First-principles data

WSnTe2Se2 [P-1]
functional: PBEsol
density of states within about 0.4 eV of the Fermi level: 0.478 states/eV per atom

rutile HfO2 (100), film thickness 12.1 Å
functional: HSE06@PBE
ionization energy: 8.96 eV

rhombohedral TiIrO3 [#161]
functional: LAK
density of states within about 0.4 eV of the Fermi level: 0.456 states/eV per atom
spin polarisation near the Fermi level: 92.87 %
largest spin moment on one atom: 0.630 μB

cubic Cu (111) [#225], film thickness 8.2 Å
functional: LDA
computed band gap: 0.00 eV
measured: bulk Cu (Fm-3m): band gap = 0 eV (a metal, no gap)

monoclinic ordered CoSi0.5Ge0.5 [#4]
functional: PBE
volume: 11.7 Å³ per atom

tetragonal ordered Mg0.5Cd0.25Zn0.25O [#99]
functional: HSE06@PBE
computed smallest direct gap: 3.192 eV

rhombohedral Sr2OS (11-20) [#166], film thickness 7.9 Å
functional: PBEsol
electron affinity: 2.00 eV

LiInO2 [I41/amd], (110) surface, 9.2 Å film
functional: rVV10
ionization energy: 5.60 eV

rhombohedral ordered In0.5Ga0.5S0.5Se0.5 [#160], isolated sheet, 1 monolayer
functional: HSE06@PBE
computed band gap: 2.70 eV

rhombohedral ordered Al0.5In1.5S3 [#146], V_S× defect (site 1 of 2), 30-atom simulation cell, with respect to the elemental phases
functional: PBE+D4
remark: doubtful: it includes the strain energy of another functional's geometry
formation energy: 2.30 eV

CdI2-type HfSe2
functional: rev-vdW-DF2
remark: doubtful: the gap is so narrow that the bands may be inverted
electron effective mass: 0.39 electron masses

K2Li8TaNbO10 [P1]
functional: LDA
remark: doubtful
mean distance from Ta to its 5 nearest neighbours: 1.946 Å

SnGeSe4 [C2/m], sheet, 2 layers
functional: rVV10
remark: doubtful: the gap is so narrow that the bands may be crossed or inverted
computed band gap: 0.05 eV

cubic Ga4PN3 [#215], V_P× defect, simulation box of 64 atoms
functional: PBE
computed gap between filled and empty levels: 0.000 eV

rhombohedral Sb2S3 [#166], V_Sb× defect, +1.5% biaxial strain in the (0001) plane, 35-atom supercell
functional: LDA
computed widest gap near the Fermi level: 0.411 eV
computed gap between filled and empty levels: 0.000 eV
measured: undoped Sb2S3 (orthorhombic, Pnma): band gap = 1.72 eV (298 K, direct)

beta-Ge3N4 [#176], V_Ge× defect, 28-site supercell, μ_Ge at the Ge-rich limit
functional: PBE
formation energy: 8.70 eV

tetragonal MnCoNi6 [#123], Mn_Co× defect, simulation box of 32 atoms
functional: PBE
mean outward shift of the defect site's first shell of neighbours: 0.027 Å
largest shift of a host atom: 0.028 Å

hexagonal Na3Bi (10-10) [#194], film thickness 4.7 Å
functional: PBEsol
electron affinity: 2.53 eV

Sc8AlGaN10 [R-3m]
functional: SevenNet-l3i5+D3(BJ) (machine-learned potential)
elastic constant C44: 112.7 GPa
highest zone-centre vibration of the computed cell: 755.6 cm⁻¹
Poisson's ratio (Hill average): 0.262
longitudinal speed of sound in a polycrystal: 8.953 km/s
transverse speed of sound in a polycrystal: 5.085 km/s
elastic Debye temperature: 762.6 K

4H-ZnS [#186], F_i× defect, +2.4% biaxial strain in the (0001) plane, 32-atom supercell
functional: PBE
largest shift of a host atom: 0.186 Å

trigonal Cd3SSe2 (10-10) [#164], film thickness 10.2 Å
functional: MACE-MPA-0 (machine-learned potential)
surface energy: 0.43 J/m²

orthorhombic TaAlB4 [#47], Ga_Al defect, 1 in every 4 substituted
functional: PBE
density of states within about 0.4 eV of the Fermi level: 0.201 states/eV per atom

orthorhombic CoFe (100) [#65], film thickness 7.0 Å
functional: SevenNet-0 (machine-learned potential)
surface energy: 2.64 J/m²

orthorhombic ordered PtGe0.5Si0.5 (100) [#31], film thickness 7.2 Å
functional: WC
work function: 4.83 eV